Computed values

Compound & Space group & Case & Method & Remark & Result & observed \\
\hline
BaAl$_2$HfO$_6$ & I$\bar{4}$2m & - & revPBE & doubtful: it includes the strain energy of another functional's geometry & formation energy -2.75 eV/atom & - \\
GaAlSb2 & Cm & +2.4% uniaxial strain along [100] & DFT-PBE & - & hole mass (harmonic mean over directions) 0.102 m_e & - \\
Ta$_4$WTiC$_6$ & C2/m & - & DFT-PBE & - & density of states within about 0.4 eV of the Fermi level 0.335 states/eV per atom & - \\
HfTiTaN$_3$ & P$\bar{3}$m1 & P-3m1 order with 33% unlike pairs & DFT-PBE & doubtful: it includes the strain energy of another functional's geometry & formation energy -1.56 eV/atom & - \\
K2Sb2Al2O7 & P-3m1 & +1.2% shear strain between [1-100] and [0001] & DFT-PBEsol & - & mean electronic relative permittivity 3.207; long-wavelength refractive index (mean over directions) 1.791 & - \\
Ga2Al5As7 & C2 & -3% biaxial strain in the (100) plane & DFT-PBE & - & mean electron effective mass 0.35 m_e & - \\
HfNiGe & F$\bar{4}$3m & -2% biaxial strain in the (001) plane & DFT-HSE06 & - & computed smallest direct gap 1.547 eV & - \\
In$_4$AlP$_4$As & Imm2 & - & MACE-MPA-0 (machine-learned potential) & - & volume 25.9 Å³/atom & - \\
β-germanium monotelluride & - & - & DFT (LDA) & - & volume 25.0 Å³/atom & volume = 27.16 Å³/atom (diffraction) \\
CuNi$_3$O$_2$F$_6$ & P2$_1$/c & - & PBE+U & - & volume 11.4 Å³/atom & - \\
Zn$_2$InAl$_3$O$_8$ & R$\bar{3}$m & at 12 GPa & DFT-PBEsol & - & mean electron effective mass 0.32 m_e & - \\
HfTaAlC & P-3m1 & - & PET-OMat-S (machine-learned potential) & - & lowest optical phonon at the zone centre (negative if imaginary) 54.15 cm⁻¹ & - \\